Computed values

When Sb substituting for Ge (next to 4 Si) in Ge2Si (I-4m2) (12.5% Sb) is calculated with r2SCAN, the a-axis length is 4.014 Å, the cell length c is 16.99 Å, the mean dopant–neighbour distance over the 4 closest atoms is 2.606 Å and the atomic volume change ΔΩ/Ω0 is 4.720 %.
We ran PBE on SnGeO₄ (Pmn2₁) and found that its average volume per atom is 11.5 A^3/atom.
When a (001) film of hafnium disilicide (HfSi₂) (about 9 Å thick, with Ti for the outermost Hf) is calculated with PBEsol, the density of states within about 0.2 eV of the Fermi energy is 0.384 states/eV per atom.
When a (0001)-oriented surface of α-gallium oxide (9.1 Å film) is calculated with LDA, the valence band maximum below the vacuum level is 7.21 eV.
When a (110)-oriented surface of IrCoAl₂ (Fm-3m) (4.1 Å film) is calculated with PBEsol, the surface energy γ is 2.43 J m-2.
When Mg3ZnS4 (P-43m) is calculated with PBEsol, the alloy formation enthalpy from the F-43m parent compounds ZnS and MgS is 11.46 meV atom⁻¹.
When a Ga_Zn center (next to 1 Se and 3 Te) in CdZnSeTe (P3m1) (1 in 8) is calculated with PBE, the substitutional energy is 0.85 eV.
We ran BLYP on AlBN₂ (Pmc2₁) and found that its theoretical largest eigenvalue gap in the neighborhood of the Fermi level is 4.478 eV and its theoretical ε(lowest unoccupied) − ε(highest occupied) is 4.478 eV.
When SiSb₂O₇ (P6₃/m) is calculated with PBEsol, the average volume per atom is 15.0 A^3/atom.
When zirconium nitride chloride (ZrNCl) (R-3m) is calculated with r²SCAN+rVV10, the electron band mass is 0.81 mₑ.
When a sheet of PbSnSeS is calculated with PET-MAD-S 1.6 (machine-learned potential), the average in-plane Young's modulus of the sheet is 44.14 N/m.
We ran PBEsol on a Mo_Fe center (14-fold site) in Fe₆Al₂C (P4/mmm) (1 in 24) and found that its density of states within about 0.4 eV of the Fermi energy is 0.883 states/eV per atom, its spin polarization P close to the Fermi level is -31.02 %, its net μ_spin per cell is 37.13 μB and its largest atomic spin magnetic moment is 2.116 μB.
We ran PBEsol on the (100) surface of GaAl4Sb5 (Imm2) (8.7 Å film) and found that its valence band maximum below the vacuum level is 4.81 eV.
When a (100)-oriented surface of Si₃CGe₂ (Imm2) (7.2 Å film) is calculated with MS2, the valence band maximum below the vacuum level is 5.00 eV.
When MgZn₃S₂Se₂ (P3m1) is calculated with PBEsol, the theoretical VBM–CBM gap is 1.48 eV.
When a (111)-oriented surface of ThTl₃ (Pm-3m) (5.5 Å film) is calculated with r2SCAN, the density of states within about 0.2 eV of the Fermi energy is 0.992 states/eV per atom.
We ran PBEsol on a V_P× center (next to 1 Ga and 3 In) in InGa₃P₃As (P3m1) (32-atom cell) (remark: doubtful: the moment doesn't fit the electron count, so bands are partly filled on this k-mesh) and found that its net μ_spin per cell is 0.665 μB and its largest atomic spin magnetic moment is 0.072 μB.
We ran PBEsol on a neutral Ta vacancy (site 2 of 3) in HfTa2C3 (P-3m1) (48-atom cell) and found that its average outward breathing displacement of the defect's nearest neighbours is 0.038 Å and its largest atomic shift in the host crystal is 0.072 Å.
We ran PBE+D3 on a (100)-oriented surface of InGa₂Al₂Sb₅ (Imm2) (4.5 Å film) and found that its conduction band minimum below the vacuum level is 3.73 eV.
We ran PBE on Hg3SnS4 (Cmmm) and found that its theoretical VBM–CBM gap is 0.00 eV.
We ran WC on FePtAs (P-62m) and found that its density of states within about 0.4 eV of the Fermi energy is 1.010 states/eV per atom, its spin polarization P close to the Fermi level is -58.94 % and its largest atomic spin magnetic moment is 2.652 μB.
We ran rVV10 on TiVTe₄ (P2/m) and found that its average volume per atom is 27.2 A^3/atom.
When a (001)-oriented surface of B1 lead sulfide (9.0 Å film) is calculated with PBE, the mean distance to the closest neighbouring atom is 2.897 Å, the film thickness (nucleus to nucleus) is 5.828 Å and the minimum distance between any two atoms is 2.880 Å.
We ran PET-OMat-S (machine-learned potential) on a (10-10)-oriented surface of zirconium monosulfide (ZrS) (P6₃/mmc) (5.8 Å film) and found that its surface energy γ is 0.95 J m-2.
We ran PBEsol on CdSbS₂Br (C2/m) and found that its a-axis length is 12.84 Å, its b-axis length is 3.923 Å, its cell length c is 9.484 Å, its crystal density is 5.259 g/cm3, its mean distance to the closest neighbouring atom is 2.586 Å and its interaxial angle β in the conventional cell is 91.41 deg. In experiments on it, a = 12.938 Å (293.15 K, X-ray diffraction, on the paper's own axes).
When a V_W× center (next to 1 Ge and 9 Si) in W₄Ge₃Si₅ (Amm2) (24-atom cell, from the pure elements) is calculated with PBEsol, the formation energy is 3.30 eV.
We ran vdW-DF2 on a Ta_W center in WMoS₂Se₂ (P3m1) (1 in 4) and found that its theoretical largest eigenvalue gap in the neighborhood of the Fermi level is 0.205 eV and its theoretical ε(lowest unoccupied) − ε(highest occupied) is 0.000 eV. Experimentally, WMoS2Se2 (alloy, P63/mmc) has an optical gap of 1.74 eV (nanostructure, UV-Vis absorbance).
When Mg₄ZnCdO₆ (C2/m) is calculated with PBEsol, the electron band mass is 0.28 mₑ.
We ran rSCAN on the (11-20) surface of CdSnAs2 (R-3m) (7.9 Å film) (remark: doubtful: it includes the strain energy of another functional's geometry) and found that its surface energy γ is 0.50 J m-2.
When a (100)-oriented surface of HInO₂ (Pmn2₁) (10.0 Å film) is calculated with SevenNet-l3i5 (machine-learned potential), the surface energy γ is 1.10 J m-2.
We ran PBE on MgZnSe₂ (P3m1) and found that its formation energy from the elements is -0.97 eV per atom.
When a (11-20)-oriented surface of RhCo (P-6m2) (6.5 Å film) is calculated with PBEsol, the density of states within about 0.2 eV of the Fermi energy is 1.493 states/eV per atom, the spin polarization P close to the Fermi level is -32.44 % and the largest atomic spin magnetic moment is 1.984 μB.